First-principles data

HgZn4S3Se2 [R3m] / LAK (remark: doubtful: it includes the strain energy of another functional's geometry) / energy of formation: -0.79 eV per atom
Zr₃Si₃N₈ [R3, No. 146] / PBE / calculated band gap: 2.44 eV
Hf₂ZrMoN₄ [P4mm, No. 99] / PET-OMat-S (machine-learned potential) / energy of formation: -1.42 eV per atom
lead zirconate titanate 50/50 (Pb₂ZrTiO₆) [I4mm, No. 107], -1.6% (001) biaxial strain / PBEsol / volume: 13.3 Å³ per atom
ordered AlP₀.₂As₀.₈ [R3m, No. 160] / PET-OMat-S (machine-learned potential) / energy of formation: -0.50 eV per atom
Mn₂TiSnO₆ [R3, No. 146] / MACE-MPA-0 (machine-learned potential) (remark: without LO-TO splitting) / top optical phonon: 679 cm⁻¹
Al₂PbSnO₆ [P4/mmm, No. 123] / LDA (remark: doubtful) / density of states within about 0.2 eV of the Fermi level: 0.337 states/eV per atom
Si₈C₅Ge₃ [Cm, No. 8], [001] axis strained uniaxially by -1.2% / r2SCAN / density of states within about 0.4 eV of the Fermi level: 0.080 states/eV per atom / energy relative to the unstrained cell: 1.483 meV/atom / uniaxial stress, positive in tension: -3.013 GPa
ZrMoSe8 [P422] / SevenNet-l3i5 (machine-learned potential) / volume: 23.9 Å³ per atom
cubic strontium titanium oxide [Pm3̄m, No. 221], [111] axis strained uniaxially by +2.4% / GW (G0W0 from PBEsol) / calculated smallest direct gap: 3.581 eV [experimental value: unstrained SrTiO3 (cubic perovskite, Pm-3m): smallest direct gap = 3.75 eV]
CdMnTe2 [R3m] / LDA (remark: not the ground state) / largest spin moment on one atom: 4.707 μB / energy relative to the Pmn21 structure: -0.97 meV/atom
L12 Pt₃Zn, [001] axis strained uniaxially by +3% / PBE (remark: doubtful) / mean Fermi velocity: 4.073 10⁵ m/s
Co₄Al₃Fe [P4/mmm, No. 123], +1% (100) biaxial strain / LDA / net moment: 0.66 μB per atom
In₃GaAl₂N₆ [P3m1, No. 156], P3m1-type order, 0% pairs of dissimilar atoms / PET-OMat-S (machine-learned potential) / volume: 13.5 Å³ per atom
double perovskite Ba₂YBiO₆ [Fm3̄m, No. 225] / GW (G0W0 from PBEsol) / calculated smallest direct gap: 3.452 eV
Nb4CN3 [Amm2], Amm2 order / BLYP (remark: doubtful: it includes the strain energy of another functional's geometry) / energy relative to the Cmm2 order: -2.203 meV/atom
elemental iron (Fe) [Fm3̄m, No. 225] / optB88-vdW (remark: doubtful) / bulk modulus: 289 GPa [experimental value: Fe (Im-3m): bulk modulus = 170 GPa (isothermal)]
In2PAs [P-4m2], -1.2% biaxial strain in the (001) plane / PBEsol / volume: 26.5 Å³ per atom
Ge3TiO8 [C2/m], on the lattice of Ge3SiO8 / r2SCAN / mean distance to the nearest neighbour: 1.849 Å / mean distance from the Ti site to its 6 nearest neighbours: 1.904 Å
wurtzite boron monophosphide, +1% (0001) biaxial strain / PBE (remark: without LO-TO splitting) / top optical phonon: 780 cm⁻¹ [experimental value: unstrained BP (zinc blende, F-43m): highest zone-centre phonon = 794 cm⁻¹ (300 K, Raman scattering)]
B2PN, sheet, +1.6% uniaxial strain along a shortest lattice vector / PBE / transverse strain in the plane: -0.381 %
Ge₃S₂Se [I4/mmm, No. 139] / PET-MAD-S 1.6 (machine-learned potential) (remark: without LO-TO splitting) / top optical phonon: 193 cm⁻¹
Cs₃Cl₂Br [Immm, No. 71], [100] axis strained uniaxially by -1.2% / vdW-DF-cx (remark: doubtful) / hole mass (harmonic mean over directions): 1.664 m_e
TiW₄Ru₅ [P4/mmm, No. 123], +2.4% (001) biaxial strain / LDA / density of states within about 0.2 eV of the Fermi level: 0.908 states/eV per atom
KLaTi₂O₆ [Amm2, No. 38] / MACE-MPA-0 (machine-learned potential) / lowest optical phonon at the zone centre (negative if imaginary): 58.02 cm⁻¹
Sc2GaAlN4 [R3m], at 9 GPa / LDA / calculated band gap: 0.55 eV
ordered Ge₀.₆₂₅Si₀.₃₇₅ [P3m1, No. 156], [112̄0] axis strained uniaxially by +0.5% / PET-OMAD-S (machine-learned potential) / energy relative to the unstrained cell: 0.175 meV/atom / uniaxial stress, positive in tension: 0.548 GPa
Cr₂WAlN₄ [P3m1, No. 156] / MACE-MPA-0 (machine-learned potential) / elastic constant C44: 87.74 GPa / Poisson's ratio (Hill average): 0.294 / longitudinal speed of sound in a polycrystal: 6.947 km/s / transverse speed of sound in a polycrystal: 3.754 km/s / elastic Debye temperature: 601.9 K
Nb2WCrN2 [P4mm] / PBEsol / density of states within about 0.2 eV of the Fermi level: 0.316 states/eV per atom
Ba₂BiTaO₆ [I4/m, No. 87], +2.4% strain along [001], no Poisson relaxation / HSE06@PBE / calculated band gap: 3.87 eV [experimental value: Ba2BiTaO6 (R-3): band gap = 3.2 eV (film, 40 nm, optical absorption)]
CaF2-type nickel disilicide / LDA (remark: without LO-TO splitting) / top optical phonon: 334 cm⁻¹
HfZrTiN₃ [Imm2, No. 44] / LDA (VWN) / density of states within about 0.2 eV of the Fermi level: 0.397 states/eV per atom